| Crystal | Symmetry | Case | expt. | Functional | Remark | Result |
|---|---|---|---|---|---|---|
| NaLiS2 | P63/mmc | -1.5% biaxial strain in the (0001) plane | - | WC | - | m_e* 0.36 mₑ |
| S3 Sb2 | - | two-dimensional crystal, biaxially strained in plane by +1.6% | - | HSE06@PBE | - | electron affinity 4.35 eV |
| As2 Nb1 | I4/mmm, #139 | - | As2 Nb1 (C2/m): volume = 18.01 Å³/atom (295 K, diffraction) | r²SCAN | - | mean atomic volume 16.7 Å^3/atom |
| C2 Nb1 Ta1 | Cm, #8 | -1% uniaxial strain parallel to [001] | - | PET-OMat-S (machine-learned potential) | - | mean atomic volume 11.3 Å^3/atom |
| rutile-type VF₂ | - | +1% (001) biaxial strain, out-of-plane dimension fixed | - | TPSS | - | total magnetic moment per atom 1.00 Bohr magnetons per atom |
| Al2 Ga3 In1 N6 | Cm, #8 | -1% uniaxial strain parallel to [100] | - | PBEsol | - | mean atomic volume 11.6 Å^3/atom |
| NbMoS4 | - | sheet, +1% uniaxial strain in its plane, at right angles to a shortest lattice vector | - | PET-OMAD-S (machine-learned potential) | - | strain energy E_s 0.771 meV atom⁻¹; σ_2D (uniaxial, tensile positive) 0.818 N/m |
| Au5 Cu1 Sn2 | Pmm2, #25 | - | - | PET-OMat-S (machine-learned potential) | doubtful: it relaxed to a cell whose proportions differ from the given one's by over 8%; without LO-TO splitting | highest Γ-point phonon frequency 153 cm^-1 |
| Ca2TiMnO6 | P4/mmm | - | - | PET-OMat-S (machine-learned potential) | not the ground state; without LO-TO splitting | highest Γ-point phonon frequency 723 cm^-1 |
| Co3 Ge1 Ni1 Si1 | Pm, #6 | (010) in-plane biaxial strain of +4.5% | - | PBE | - | total magnetic moment per atom 0.28 Bohr magnetons per atom |
| In1 S1 | F4̄3m, #216 | at 1.5 GPa | - | PET-MAD-S 1.6 (machine-learned potential) | doubtful: it includes the strain energy of another functional's geometry | relative enthalpy ΔH vs. the C2/m polymorph 518.9 meV atom⁻¹ |
| AlVC2 | P3m1 | - | - | PET-OMAD-S (machine-learned potential) | - | bulk modulus B 188 GPa |